Computed values

1. intermetallic BaGa₂Al₄, film, in (110) orientation,, about 9 Å thick (on the ordered crystal's own axes), with Si for the outermost Ga: DFT-r2SCAN vacuum work function 3.9 eV
2. Mg2HfZn3 (P4/mmm): PET-OMAD-S (machine-learned potential) (remark: without LO-TO splitting) highest optical phonon frequency at Γ 235 cm^-1
3. Ni₃AuSn₂Sb (nickel gold tin antimonide) (P1): r2SCAN+rVV10 electronic density of states near the Fermi level (within about 0.4 eV) 0.466 states/eV per atom
4. ScPtSn (P-62m): PET-OMAD-S (machine-learned potential) mean atomic volume 19 Å³/atom [expt.: ScPtSn (P-62c): volume 19.13 Å³/atom (diffraction)]
5. CuPS₃ (P4₂/mnm), Pt incorporated on the Cu sublattice (PtCu), 12.5% Pt: HSE03 (remark: doubtful: the run may have ended in a false, metastable or unconverged electronic or spin state) calculated widest DOS gap near the Fermi level E_F 1.230 eV, calculated energy gap between occupied and unoccupied states 0.000 eV [expt.: undoped CuPS3 (P42/mnm): band gap 2.2 eV (298 K, UV-vis diffuse reflectance)]
6. WRu₃Ge₄ (tungsten ruthenium germanide) (R3), neutral W vacancy (VW), 32-atom cell: DFT-r2SCAN average outward displacement of the defect's nearest neighbors -0.080 Å, largest displacement of a host atom 0.241 Å
7. Hf3WO8 (P2), neutral O vacancy (site 1 of 4), 24-atom cell, from the pure elements: DFT (LDA) (remark: doubtful: it includes the strain energy of another functional's geometry) ΔE_f 6.7 eV
8. Mo₃Si₄ (molybdenum silicide) (I4/mmm), neutral Mo vacancy (VMo) (10-fold site), 35-atom cell, Si-rich: DFT-r2SCAN ΔE_f 3.3 eV
9. intermetallic Ti₃Fe₂Pd (P4/mmm): MACE-MPA-0 (machine-learned potential) bulk elastic modulus 146 GPa
10. GeSi₁₂C (R3m), In incorporated on the Ge sublattice (InGe), 1 in 4: r2SCAN+SOC electronic density of states near the Fermi level (within about 0.4 eV) 0.073 states/eV per atom
11. TiNb₂CN₂ (I4/mmm), (110) slab, 6.5 Å film: HISS calculated bandgap energy 0.0 eV
12. Ba₂Ga₃Al₄Si (barium gallium aluminum silicide) (P4̄m2): DFT-r2SCAN unit-cell parameter a 4.572 Å, unit-cell parameter c 10.76 Å, density ρ 4.579 g/cm^3, average nearest-neighbour interatomic distance 2.820 Å, average bond length from Si to its 4 closest atoms 2.636 Å
13. W₃VS₇Se (Pm), neutral S vacancy (Vac_S) (site 1 of 7), 24-atom cell, from the pure elements: TM (remark: doubtful: it includes the strain energy of another functional's geometry) ΔE_f 3.3 eV
14. La2Pd4CuGa3 (P-4m2), neutral Pd vacancy (site 3 of 3), 30-atom cell, from the pure elements: SevenNet-0 (machine-learned potential) (remark: doubtful: it relaxed to a cell whose proportions differ from the given one's by over 8%) ΔE_f 1.4 eV
15. BaSe₃ (barium selenide) (P2₁2₁2), Br incorporated on the Se sublattice (BrSe) (site 2 of 3), 1 in 24: DFT-PBEsol (remark: doubtful) substitution energy E_sub -0.6 eV
16. Sc₂N (scandium nitride), film, in (001) orientation,, about 7 Å thick, with Ti for the outermost Sc: PBEsol+SOC vacuum work function 3.2 eV
17. BaLaNiRuO₆ (I4̄), (100) slab, 11.1 Å film: DFT-r2SCAN electron affinity χ 4.6 eV
18. intermetallic NbW₆Mo (P4/mmm), neutral W vacancy (VW) (site 2 of 3), 32-atom cell, from the pure elements: N12 (remark: doubtful: it includes the strain energy of another functional's geometry) ΔE_f 4.8 eV
19. ordered CsK₀.₅Rb₀.₅Te₀.₅Se₂.₅ (Cm): DFT-HSE06 calculated bandgap energy 1.8 eV
20. intermetallic Sc₃RuCo₂Sn₃ (P6̄2m), In incorporated on the Sn sublattice (InSn), 1 in 9: PET-OMat-S (machine-learned potential) substitution energy E_sub 0.6 eV
21. 2H-NbS₂ (P6₃/mmc), Sc incorporated on the Nb sublattice (ScNb), 12.5% Sc: r2SCAN+D3(BJ) unit-cell parameter a 3.362 Å, unit-cell parameter c 11.95 Å, average distance from the impurity site to the 6 nearest atoms 2.539 Å, change in average atomic volume 1.775 %
22. intermetallic Ti₂RuNi₂Al₅ (P4/mmm), (101) slab, 8.6 Å film: DFT-HSE06 electronic density of states near the Fermi level (within about 0.2 eV) 0.487 states/eV per atom
23. 1T-PdTe₂, Ga incorporated on the Pd sublattice (GaPd), 1 in 9: PET-OMat-S (machine-learned potential) substitution energy E_sub 0.5 eV
24. CaPtAl3 (Fmm2): OFR2 electronic density of states near the Fermi level (within about 0.4 eV) 0.433 states/eV per atom